When the (010) surface of CuGe₂P₃ (Cc, no. 9) (11.3 Å film) is calculated with HSEsol, the computed direct band gap is 0.992 eV. As measured, bulk CuGe2P3 (E1, F-43m) has an optical gap of 0.9 eV (powder, 300 K, diffuse reflection).

When the (112̄0) surface of AsCuMg (P3m1, no. 156) (4.1 Å film) is calculated with HSE03, the computed direct band gap is 1.289 eV.

When the (010) surface of MgCdO2 (Pmmn) (6.7 Å film) is calculated with HSE06, the computed direct band gap is 2.967 eV.

When the (112̄0) surface of ordered In₀.₅Ga₀.₅P (P3m1, no. 156) (8.0 Å film) is calculated with rev-vdW-DF2, the computed direct band gap is 1.630 eV. Measurements on bulk In0.5Ga0.5P (alloy, F-43m) find a band gap of 1.9 eV (295 K).